Simulation summary

According to PBE, Ni2Cu3Al3 (P4mm) (at 5 GPa) has a N(E) within ~0.2 eV of E_F of 0.387 states/eV per atom. At the PBE level, Rb4Cd2CS2 (P4/mmm) (at 1.5 GPa) shows a N(E) within ~0.2 eV of E_F of 0.554 states/eV per atom. According to PW91, rutile vanadium dioxide has a N(E) within ~0.2 eV of E_F of 0.485 states/eV per atom, a spin polarization near the Fermi level of 91.47 % and a highest spin moment of any atom of 0.912 μB. According to PBEsol, Fe6GaSb (P-6m2) (no spin) has a N(E) within ~0.2 eV of E_F of 2.607 states/eV per atom. At the PBEsol level, NbV2Si6 (C222) shows a N(E) within ~0.2 eV of E_F of 0.512 states/eV per atom. According to LDA, MnCoGe (P63/mmc) (+2% biaxial strain in the (0001) plane, other dimensions held) has a N(E) within ~0.2 eV of E_F of 0.730 states/eV per atom, a spin polarization near the Fermi level of -8.35 % and a highest spin moment of any atom of 2.981 μB. Measurements on MnCoGe (hexagonal Ni2In-type, P63/mmc) find an ordered moment of 2.4 μB (for Mn, NMR). According to revPBE, PdSe2 (palladium diselenide) (P63/mmc) (at 3 GPa) has a N(E) within ~0.2 eV of E_F of 0.562 states/eV per atom. At the PBEsol level, CsCl-type aluminum antimonide shows a N(E) within ~0.2 eV of E_F of 0.519 states/eV per atom. According to PW91, Sn3Ge (P-4m2) (-2.4% biaxial strain in the (001) plane) has a N(E) within ~0.2 eV of E_F of 0.091 states/eV per atom, an E_strained − E_unstrained of 8.134 meV per atom and an average in-plane stress (σ_xx + σ_yy)/2 (tensile > 0) of -1.674 GPa. At the TPSS level, NaCuSn (P63/mmc) shows a N(E) within ~0.2 eV of E_F of 0.368 states/eV per atom. At the PBEsol level, Li2NiAlO4 (C2/m) (+1.5% biaxial strain in the (001) plane) shows a N(E) within ~0.2 eV of E_F of 0.213 states/eV per atom, a spin polarization near the Fermi level of 99.82 %, a highest spin moment of any atom of 0.734 μB, an E_strained − E_unstrained of 2.685 meV per atom and an average in-plane stress (σ_xx + σ_yy)/2 (tensile > 0) of 3.764 GPa. At the PBE level, NbWC (P3m1) shows a N(E) within ~0.2 eV of E_F of 0.369 states/eV per atom and a mean carrier speed at the Fermi energy of 6.188 10⁵ m/s. At the GFN1-xTB (tight binding) level, TiS2 (P-3m1) (remark: doubtful: it relaxed to a cell whose proportions differ from the given one's by over 8%) shows a N(E) within ~0.2 eV of E_F of 0.349 states/eV per atom and a mean carrier speed at the Fermi energy of 1.012 10⁵ m/s. At the r²SCAN level, Co2PtNi (Cmmm) shows a N(E) within ~0.2 eV of E_F of 0.760 states/eV per atom, a mean carrier speed at the Fermi energy of 4.037 10⁵ m/s, a spin polarization near the Fermi level of -62.53 % and a highest spin moment of any atom of 2.043 μB. According to PBE, TiB (Pnma) has a N(E) within ~0.2 eV of E_F of 0.512 states/eV per atom. At the PBEsol level, MgCuO2 (P3m1) (remark: doubtful) shows a N(E) within ~0.2 eV of E_F of 0.602 states/eV per atom and a highest spin moment of any atom of 0.416 μB. According to RPBE, In5AgTe3 (P-62m) has a N(E) within ~0.2 eV of E_F of 0.365 states/eV per atom. According to SCAN, rhombohedral Sb (R-3m) (-1% biaxial strain in the (0001) plane) (remark: doubtful) has a N(E) within ~0.2 eV of E_F of 0.087 states/eV per atom. According to PBE, CoNi3Ge4 (Pm) (-3.6% biaxial strain in the (001) plane, other dimensions held) has a N(E) within ~0.2 eV of E_F of 0.291 states/eV per atom. According to optB88-vdW, Cu4AuAgSn4 (Pm) (on the lattice of Pd4AuAgSn4) has a N(E) within ~0.2 eV of E_F of 0.369 states/eV per atom. According to r²SCAN, B2 TiRu has a N(E) within ~0.2 eV of E_F of 0.238 states/eV per atom and a mean carrier speed at the Fermi energy of 6.662 10⁵ m/s. According to LDA, CoPt2NiAl4 (I4mm) has a N(E) within ~0.2 eV of E_F of 0.504 states/eV per atom and a highest spin moment of any atom of 0.000 μB. At the PBE level, Sn4Ge3Si3 (Imm2) (remark: doubtful) shows a N(E) within ~0.2 eV of E_F of 0.079 states/eV per atom. At the r²SCAN level, AuCuIn2Sn4 (P-3m1) (-2.4% biaxial strain in the (10-10) plane) shows a N(E) within ~0.2 eV of E_F of 0.341 states/eV per atom, an E_strained − E_unstrained of 5.489 meV per atom and an average in-plane stress (σ_xx + σ_yy)/2 (tensile > 0) of -1.524 GPa. According to LDA, MgLiSn (F-43m) (+1% uniaxial strain along [111]) has a N(E) within ~0.2 eV of E_F of 0.423 states/eV per atom, a mean carrier speed at the Fermi energy of 8.466 10⁵ m/s, an E_strained − E_unstrained of 0.305 meV per atom and a uniaxial stress (tension positive) of 0.475 GPa. According to SCAN, TiTaN2 (P-6m2) (at 2 GPa) has a N(E) within ~0.2 eV of E_F of 0.419 states/eV per atom and a mean carrier speed at the Fermi energy of 3.982 10⁵ m/s. According to optB88-vdW, PtNiTe2 (R3m) (+1.5% biaxial strain in the (0001) plane) has a N(E) within ~0.2 eV of E_F of 0.559 states/eV per atom, a mean carrier speed at the Fermi energy of 6.309 10⁵ m/s, an E_strained − E_unstrained of 4.401 meV per atom and an average in-plane stress (σ_xx + σ_yy)/2 (tensile > 0) of 2.170 GPa. At the LAK level, TiSnTe4 (P3m1) shows a N(E) within ~0.2 eV of E_F of 0.402 states/eV per atom. According to PBE+D3(BJ), BaZrTe6 (Amm2) (+1.5% biaxial strain in the (001) plane, other dimensions held) (remark: doubtful) has a N(E) within ~0.2 eV of E_F of 0.396 states/eV per atom. According to PBE, Sr2CuO3 (distrontium cuprate) (Immm) (-2.4% biaxial strain in the (001) plane) has a N(E) within ~0.2 eV of E_F of 0.129 states/eV per atom, an E_strained − E_unstrained of 10.15 meV per atom and an average in-plane stress (σ_xx + σ_yy)/2 (tensile > 0) of -4.579 GPa. At the PBE+D3(BJ) level, ZrTe2 (P-3m1) (-2% biaxial strain in the (0001) plane) shows a N(E) within ~0.2 eV of E_F of 0.364 states/eV per atom, a mean carrier speed at the Fermi energy of 5.867 10⁵ m/s, an E_strained − E_unstrained of 6.748 meV per atom and an average in-plane stress (σ_xx + σ_yy)/2 (tensile > 0) of -1.846 GPa. According to LDA, rock salt indium phosphide (Fm-3m) has a N(E) within ~0.2 eV of E_F of 0.516 states/eV per atom, a mean carrier speed at the Fermi energy of 7.828 10⁵ m/s, a polycrystalline shear modulus in the Voigt-Reuss-Hill approximation of 42.86 GPa, a Young's modulus (Voigt–Reuss–Hill average) of 110.9 GPa, an elastic constant C11 of 182.9 GPa and an elastic constant C12 of 43.10 GPa. In experiments on InP (F-43m), the shear modulus is 34 GPa. In experiments on InP (zincblende, F-43m), the Young's modulus is 93.8 GPa (isotropic polycrystal average).